Calculated properties

| crystal | space group | case | method | remark | result | experiment |
|---|---|---|---|---|---|---|
| SrCaPI | R3m | - | HSE06 | - | a-axis length 4.416 Å; c-axis length 22.98 Å | - |
| WTaC | No. 164 | neutral carbon vacancy (V_{C}) (next to 6 Ta), 48-atom host supercell, chemical potentials taken from the elemental phases | PET-MAD-S 1.6 (machine-learned potential) | - | E_form 2.8 eV | - |
| Cu4Ba3P4 | No. 164 | neutral boron interstitial defect (B_{i}), 33-atom host supercell, chemical potentials taken from the elemental phases | GGA-PBEsol | - | E_form 0.3 eV | - |
| AuCu3 | Pmmm | - | GGA-PBEsol | - | compression modulus 169 GPa | AuCu3 (Pm-3m): bulk modulus = 152 GPa |
| AgCu3O4 | No. 69 | - | r²SCAN | - | crystallographic density Dx 6.443 g/cm3; mean NN distance 1.945 Å; a-axis length 5.701 Å; b 6.384 Å; c-axis length 10.27 Å; average distance d_avg from Ag to the 4 nearest atoms 2.223 Å | - |
| Sc2C | No. 164 | - | r²SCAN | - | density of electronic states g(E) within roughly 0.4 eV on either side of the Fermi level 0.736 states/eV per atom | - |
| full-Heusler GaMnCo2 | - | substitutional antimony on the manganese site (Sb_{Mn}), 1 in every 8 substituted | GGA-PBEsol | - | density of electronic states g(E) within roughly 0.4 eV on either side of the Fermi level 0.631 states/eV per atom; spin polarization near the Fermi level 57.10 %; total magnetization of the cell 30.52 μ_B; maximum atom-resolved spin moment 2.763 μ_B | - |
| CaCu4Zn4 | I4/m | (101) surface, 15.1 Å film | r²SCAN | - | surface formation energy 1.3 J m⁻² | - |
| MoCu4 | I4/mmm | (110) surface, 3.6 Å film | HSE06 | - | density of electronic states g(E) within roughly 0.2 eV on either side of the Fermi level 0.260 states/eV per atom | - |
| TiAgLiK2S4 | No. 1 | - | HSE06 | - | strong-absorption edge at α = 10 × 10⁴ cm⁻¹ 3.268 eV; spectral reflectance at 589 nm 16.08 %; refractive index at 589 nm 2.337; extinction coefficient k at 589 nm 0.058; refractive index at 193 nm 2.012; extinction coefficient k at 193 nm 1.070 | - |
| TaSi2C3 | No. 8 | substitutional tungsten on the tantalum site (W_{Ta}) (site 2 of 2), 1 in every 6 substituted | r²SCAN+SOC | - | density of electronic states g(E) within roughly 0.4 eV on either side of the Fermi level 0.231 states/eV per atom | - |
| Cr2MgTe4 | No. 141 | substitutional cobalt on the chromium site (Co_{Cr}), 1 in every 8 substituted | r²SCAN | doubtful: it includes the strain energy of another functional's geometry | substitution energy 1.4 eV | - |
| GaVF6 | No. 2 | - | GGA-PBEsol | - | maximum atom-resolved spin moment 1.841 μ_B | - |
| Ga5Co6Hf(010) surface | No. 65 | 12.2 Å thin film | HISS | - | theoretical band-gap energy 0.0 eV | - |
| Sc5Te8 | C2/m | neutral Sc vacancy (site 1 of 3), 26-atom cell, Sc-rich | MS1 | doubtful: it includes the strain energy of another functional's geometry | E_form 5.1 eV | - |
| Co5Fe2Ti(100) surface | No. 139 | 5.8 Å thin film | r²SCAN | doubtful | mean NN distance 2.420 Å; slab thickness d between the centres of the outermost atoms 4.387 Å; minimum interatomic distance 2.346 Å | - |
| Pt2Au | I4/mmm | (110) surface, 4.0 Å film | BEEF-vdW | - | theoretical band-gap energy 0.0 eV | - |
| YIr2Si2 | P4/nmm | neutral Y-on-Ir antisite (5-fold site), 30-atom cell | GGA-PBEsol | - | density of electronic states g(E) within roughly 0.4 eV on either side of the Fermi level 0.418 states/eV per atom | - |
| CoPt3 | Pm-3m | Li substituting for Pt, 1 in 24 | r²SCAN | - | density of electronic states g(E) within roughly 0.4 eV on either side of the Fermi level 0.757 states/eV per atom; spin polarization near the Fermi level -21.62 %; total magnetization of the cell 23 μ_B; maximum atom-resolved spin moment 2.275 μ_B | - |
| half-Heusler CuMgSb | No. 216 | neutral interstitial copper (Cu_{i}), supercell of 24 atoms | LDA | - | density of electronic states g(E) within roughly 0.4 eV on either side of the Fermi level 0.183 states/eV per atom | - |
| hexagonal NbB2 | - | neutral hydrogen interstitial defect (H_{i}), supercell of 24 atoms, under niobium-rich conditions | PET-MAD-S 1.6 (machine-learned potential) | - | E_form 1.9 eV | - |
| chalcopyrite-type CuPN2 | - | substitutional nickel on the copper site (Ni_{Cu}), 1 in every 16 substituted | HSE06 | - | a-axis length 4.487 Å; c-axis length 7.627 Å; mean dopant-site bond length (CN = 4) 2.098 Å; relative change in volume per atom -0.055 % | - |
| NpS2 | No. 129 | substitutional antimony on the sulfur site (Sb_{S}) (5-fold site), 12.5% Sb doping | rev-vdW-DF2 | - | density of electronic states g(E) within roughly 0.4 eV on either side of the Fermi level 1.961 states/eV per atom; spin polarization near the Fermi level 81.23 %; total magnetization of the cell 12.08 μ_B; maximum atom-resolved spin moment 3.463 μ_B | - |
| TiIrAl2 | I-4m2 | (100) surface, 5.8 Å film | r²SCAN+SOC | - | work function Φ 4.3 eV | - |